Q: What does r2SCAN+rVV10 give for tetragonal CaSb$_{3}$O$_{4}$Br$_{3}$ in I4mm?
A: The volume is 19.1 Å³/atom.

Task: estimate the r2SCAN+D4 result for 3R beta-CuSCN in R3m.
Answer: volume 16.7 Å³/atom
When CuSCN (Pbca) is measured, the volume is 16.53 Å³/atom (diffraction).

Q: What does DFT-HSE06 give for LiNbO3-type zinc metatitanate?
A: The volume is 10.2 Å³/atom.

Q: What does DFT-r2SCAN give for hexagonal NaBaP in P$\bar{6}$2m?
A: The volume is 28.5 Å³/atom.
As measured, it has a volume of 28.37 Å³/atom (diffraction).